In the lab, unstrained BiFeO3 (R3c) shows a volume of 12.47 Å³/atom (295 K, diffraction). When BiFeO3 (R3c) (-1% biaxial strain in the (10-10) plane) is calculated with LDA, the mean atomic volume is 10.8 Å³ per atom. When Mo₂WN₃ (P6₃/mmc) is calculated with SevenNet-0 (machine-learned potential) (remark: without LO-TO splitting), the highest Γ-point phonon frequency is 719 1/cm. When a sheet of Re2S3Se is calculated with PBE (remark: doubtful), the work function φ is 4.65 eV. When Al₂GaB₃Sb₆ (P3m1) is calculated with r²SCAN, the ΔE_f is 0.23 eV/atom. When VSSe (P-6m2) (+2% biaxial strain in the (0001) plane, other dimensions held) is calculated with PBE, the magnetic moment per atom is 0.25 Bohr magnetons per atom. When L21 Co₂ZnGe (on the lattice of FeCo2Ge) is calculated with PBEsol, the magnetic moment per atom is 0.04 Bohr magnetons per atom. When SnGa (P6₃/mmc) is calculated with PET-MAD-S 1.6 (machine-learned potential), the mean atomic volume is 24.1 Å³ per atom. We ran SevenNet-0+D3(BJ) (machine-learned potential) on ordered CuIn₀.₅Al₀.₅O₂ (Imm2) and found that its mean atomic volume is 12.0 Å³ per atom. When MgV2O6 (C2/m) (-1.6% uniaxial strain along [100]) is calculated with PBEsol, the hole effective mass (harmonic mean over directions) is 4.031 m_0, the E_strain is 0.385 meV atom⁻¹ and the σ (uniaxial, tension positive) is -0.373 GPa. We ran r²SCAN on B2 indium monobismuthide (remark: doubtful: it includes the strain energy of another functional's geometry) and found that its structural energy difference relative to the Immm form is 107.0 meV atom⁻¹. We ran PBE on RhCo (R-3m) and found that its mean density of states in a window of roughly ±0.2 eV centred on E_F is 1.482 states/eV per atom, its average Fermi velocity is 3.467 10⁵ m/s, its near-E_F spin polarization is -31.96 % and its largest atomic spin magnetic moment is 1.905 Bohr magnetons. Experimentally, unstrained SiO2 (P42/mnm) has an optical gap of 8.75 eV (single crystal, 290 K, optical absorption threshold). We ran PBE on alpha-quartz silicon(IV) oxide (P3₁21) (-2% biaxial strain in the (0001) plane) and found that its calculated smallest direct gap is 6.036 eV. We ran PBEsol on a 2D slab of ordered InSe₀.₅S₀.₅ (+1% biaxial strain in its plane) (remark: doubtful) and found that its CBM depth below vacuum is 4.88 eV. We ran PBEsol on ordered AlP₀.₂₅As₀.₇₅ (P4̄3m) (-1% uniaxial strain along [001]) and found that its mean atomic volume is 22.2 Å³ per atom. We ran Tersoff (force field) on Ge3Si (P-4m2) (+1.5% uniaxial strain along [100]) and found that its min. optical phonon freq. at Γ (imag. as negative) is 166.6 1/cm. In the lab, Ag (phase not stated) shows a Debye temperature of 216 K (from elastic constants, calculated from sound speed). When 2H-metallic silver (started as hcp) is calculated with PET-OMAD-S (machine-learned potential), the Debye temperature (elastic) is 255.2 K.